Computed values

| Crystal | Space group | Case | Method | Remark | Result | experiment |
|---|---|---|---|---|---|---|
| YSc2N3 | Immm | (010) surface, 4.6 Å film | DFT-LDA | - | IP 3.1 eV | - |
| monoclinic ordered GaAs₀.₆Sb₀.₄ | Cm | point defect Te_As (site 1 of 3), sublattice concentration 1/9 | DFT (PBEsol) | - | lattice constant a 7.285 angstrom; length of lattice vector b 4.195 angstrom; c 17.05 angstrom; ⟨d⟩ from the doped site to its 4 NNs 2.739 angstrom; change in cell volume per atom 2.036 % | - |
| orthorhombic BaSrHf₂O₆ | Cmmm | - | DFT (PBE) | - | effective mass of electrons 0.48 m0 | - |
| orthorhombic HfTiN(010) surface | Cmmm | slab thickness = 7.5 Å | DFT (PBEsol) | - | surface energy γ 2.8 J/m^2 | - |
| cubic AgCuNiAl | F4̄3m | point defect In_Al, sublattice concentration 1/8 | DFT (PBE) | - | DOS near E_F (about ±0.4 eV) 0.414 states/eV per atom | - |
| CoNiSi2 | Pmm2 | (110) surface, 4.4 Å film | DFT-LDA | - | net spin moment 0.0 Bohr magnetons per atom | - |
| GaAlO3 | R-3 | (10-11) surface, 12.1 Å film | HSE06@PBE | - | IP 8.4 eV | - |
| Co4Pd | Immm | (010) surface, 7.1 Å film | DFT (PBE) | - | DOS near E_F (about ±0.2 eV) 1.240 states/eV per atom; DOS spin polarization near E_F -76.82 %; largest local spin magnetic moment μ_spin 1.901 μ_B | - |
| orthorhombic Si₃Ge₂Sn(100) surface | Imm2 | 8.0 Å film with H-terminated surfaces | DFT (PBEsol) | - | IP 4.4 eV | - |
| hexagonal MoSSe | P6₃mc | point defect Bi_S, sublattice concentration 1/8 | PBE+D3(BJ) | doubtful: the moment doesn't fit the electron count, so bands are partly filled on this k-mesh | calculated largest gap near E_F 0.521 eV; calculated E_LUMO − E_HOMO 0.000 eV | MoSSe (Janus 1H monolayer, P3m1): optical gap = 1.75 eV (monolayer, 77 K, photoluminescence) |
| W3MoS8 | P-6m2 | - | HSE06@PBE | - | calculated largest gap near E_F 1.389 eV; calculated E_LUMO − E_HOMO 1.389 eV | Mo0.25W0.75S2 (alloy, P63/mmc): band gap = 2.27 eV (1 layer, 300 K, scanning tunnelling spectroscopy) |
| trigonal HfSeTe | P3m1 | ultrathin sheet, layer count 3 | optB88-vdW | - | DOS near E_F (about ±0.2 eV) 0.190 states/eV per atom | - |
| monoclinic HfTiNbVO₈ | Pm | - | DFT (PBEsol) | - | largest local spin magnetic moment μ_spin 1.561 μ_B; enthalpy of mixing ΔH_mix from the P2/m end members HfTi₂VO₈ and HfNb₂VO₈ -13.06 meV per atom | - |
| WMo | Imma | (010) surface, 8.9 Å film | DFT (PBEsol) | - | avg. NN distance r_NN 2.663 angstrom; slab thickness between the outermost nuclei 6.549 angstrom; shortest interatomic distance 2.656 angstrom | - |
| rock-salt SrO | Fm-3m | Ag substituting for Sr, 6.25% Ag | DFT (PBEsol) | - | lattice constant a 5.107 angstrom; ⟨d⟩ from the doped site to its 6 NNs 2.577 angstrom; change in cell volume per atom -1.558 % | - |
| rhombohedral AlCu | R3̄m | point defect Sn_Al, sublattice concentration 1/16 | DFT (PBE) | - | lattice constant a 2.818 angstrom; c 12.35 angstrom; ⟨d⟩ from the doped site to its 12 NNs 2.809 angstrom; change in cell volume per atom 2.292 % | - |